Calculated properties

At the Tersoff (force field) level, 4H-Ge shows a transverse speed of sound in a polycrystal of 3.301 km/s and an elastic Debye temperature of 383.4 K. In experiments on Ge (Fd-3m), the transverse speed of sound is 3.18 km/s (298 K, quasi-isotropic) and the Debye temperature is 374 K (pure).
According to DFT (PBEsol), Al2SeS (Pmn21) has a transverse speed of sound in a polycrystal of 2.278 km/s and an elastic Debye temperature of 261.8 K.
At the DFT (PBEsol) level, WNbSi2 (Immm) (in the TiNbSi2 lattice) shows a transverse speed of sound in a polycrystal of 2.534 km/s and an elastic Debye temperature of 345.6 K.
According to GFN1-xTB (tight binding), SnSi3CGe3 (Pmm2) has a transverse speed of sound in a polycrystal of 2.935 km/s and an elastic Debye temperature of 359.4 K.
According to DFT (PBEsol), YTaO4 (Cmmm) has a transverse speed of sound in a polycrystal of 3.374 km/s and an elastic Debye temperature of 476.3 K.
At the DFT (PBEsol) level, AlW2 (Fmmm) shows a transverse speed of sound in a polycrystal of 2.759 km/s and an elastic Debye temperature of 369.2 K.
According to DFT (r2SCAN), anatase HfO2 (I41/amd) has a transverse speed of sound in a polycrystal of 2.432 km/s and an elastic Debye temperature of 339.3 K. Experimentally, HfO2 (P21/c) has a Debye temperature of 484 K (polycrystal, from elastic constants, from sonic-resonance elastic moduli).
According to MACE-MPA-0 (machine-learned potential), YScSi2O7 (C2/c) (ordered C2 structure with 33% unlike-atom pairs) has a transverse speed of sound in a polycrystal of 4.120 km/s and an elastic Debye temperature of 588.8 K.
According to DFT (r2SCAN), GeTi3O8 (C2/m) has a transverse speed of sound in a polycrystal of 5.164 km/s and an elastic Debye temperature of 791.2 K.
According to DFT (PBE), Hf3ZrO8 (P1) has a transverse speed of sound in a polycrystal of 3.348 km/s and an elastic Debye temperature of 492.4 K.
At the PBE+D3(BJ) level, ZnO (P42/mnm) shows a transverse speed of sound in a polycrystal of 2.442 km/s and an elastic Debye temperature of 352.8 K. In experiments on ZnO (wurtzite, P63mc), the transverse speed of sound is 2.857 km/s (single crystal, 298 K, Hill average from single-crystal constants, ultrasonic pulse) and the Debye temperature is 416 K (calorimetric, low-temperature limit).
According to DFT (PBEsol), CsGeBrI2 (Cm) has a transverse speed of sound in a polycrystal of 1.308 km/s and an elastic Debye temperature of 127.4 K.
According to PET-OMat-S (machine-learned potential), TaW2Mo (C2/c) has a transverse speed of sound in a polycrystal of 2.501 km/s and an elastic Debye temperature of 327.8 K.
At the DFT (PBEsol) level, HgBe5Te6 (Cm) shows a transverse speed of sound in a polycrystal of 2.384 km/s and an elastic Debye temperature of 273.9 K.
At the PET-OMat-S (machine-learned potential) level, TiVW2N2 (C2221) shows a transverse speed of sound in a polycrystal of 2.585 km/s and an elastic Debye temperature of 378.5 K.
At the DFT (PBEsol) level, GeSi7 (Pmm2) shows a transverse speed of sound in a polycrystal of 4.688 km/s and an elastic Debye temperature of 566.2 K.